Computed values

crystal, space group, case, theory, remark, volume [Å³/atom], measured
cubic CMo, "F-43m, No. 216", -, PET-MAD-S 1.6 (machine-learned potential), -, 12.8, -
AgIn2Sn2, I4/mmm, +2% uniaxial strain along [110], DFT-PBEsol, -, 24.1, -
monoclinic GeN2OSi, "Cm, No. 8", -2.4% uniaxial strain along [001], PET-OMAD-S (machine-learned potential), -, 12.6, -
AgAuBr2, P3m1, at 2 GPa, PET-MAD-S 1.6+D3(BJ) (machine-learned potential), -, 25.0, -
MoSi2-type AlAu2, I4/mmm, -, DFT-r2SCAN, -, 16.4, -
tetrataenite (FeNi), -, at 3 GPa, DFT-PBE, -, 11.2, FeNi (P4/mmm) at ambient pressure: volume 11.49 Å³/atom (diffraction)
monoclinic ordered CoGe0.25Si0.75, "Pm, No. 6", -, revPBE, -, 12.3, -
trigonal C2Pb3Sn, "P-3m1, No. 164", -, PET-OMat-S (machine-learned potential), doubtful: it relaxed to a cell whose proportions differ from the given one's by over 8%, 25.3, -
rock-salt RbCl, Fm-3m, -, DFT-PBEsol, -, 35.0, volume 35.63 Å³/atom (diffraction)
trigonal ordered Sn0.125Ge0.625Si0.25, "P3m1, No. 156", P3m1 order with 20% unlike pairs, SCAN, -, 23.5, -
tetragonal HfO6RuSr2, "I4/m, No. 87", +1% biaxial strain in the (100) plane, RPBE, -, 13.7, -
trigonal ordered In0.75Al0.25Sb, "P3m1, No. 156", -, PET-OMAD-S (machine-learned potential), -, 33.1, -
breithauptite (NiSb), P63/mmc, +2% biaxial strain in the (0001) plane, DFT-PBEsol, -, 17.2, unstrained NiSb (P63/mmc): volume 17.28 Å³/atom (diffraction)
Zr4HfO10, Immm, -, r2SCAN+D3(BJ)-ATM, -, 10.9, -
hexagonal La4N2O3, "P-6m2, No. 187", at 3 GPa, PET-OMat-S (machine-learned potential), -, 17.8, -
trigonal N3NbRuTi, "P3m1, No. 156", -, SCAN, -, 10.1, -
trigonal ordered Si0.5Sn0.5, "P3m1, No. 156", -, GFN1-xTB (tight binding), -, 27.3, -
14H-CSi, -, +3% biaxial strain in the (0001) plane, Tersoff (force field), -, 10.6, unstrained CSi (P3m1): volume 10.35 Å³/atom (diffraction)
tetragonal O2Sr, "I4/mmm, No. 139", -, PBE+D3(BJ), -, 14.0, volume 13.76 Å³/atom (diffraction)
orthorhombic ordered Hg0.5Cd0.5Se0.5Te0.5, "Pmm2, No. 25", -4.5% biaxial strain in the (010) plane, DFT-r2SCAN, -, 30.8, -
rhombohedral Al4N5Y, "R-3m, No. 166", -, DFT-PBEsol, -, 9.5, -
rhombohedral Mg6SSe5, "R3, No. 146", -, DFT-r2SCAN, -, 25.7, -
HfZrO4, Cmmm, -, BLYP, -, 13.3, -
orthorhombic PbPt3S4, "Pmmm, No. 47", -, DFT-PBE, -, 22.0, -